Formula  Symmetry  Case  observed  Theory  Remark  Atomic volume [Å³/atom]
Cr5Ni  Cmmm  -  -  PBEsol  doubtful  11
Pt10PbSi  Pmmm  -  -  PET-MAD-S 1.6 (machine-learned potential)  -  16
ZrTiMoN3  I4mm  -  -  r2SCAN  -  11
Hf2ZrSiO8  Pm  -  -  MACE-MPA-0 (machine-learned potential)  -  19
MgZnO2  Pmmn  -  -  LDA+U  -  9
Li9NO3  Pm-3m  -  -  LDA  -  8
wurtzite ZnSe  -  initial structure: wurtzite  volume 22.39 Å³/atom (diffraction)  PBEsol  -  22
O  P42/mnm  pressurized to 4 GPa  -  HSE06+D3  -  14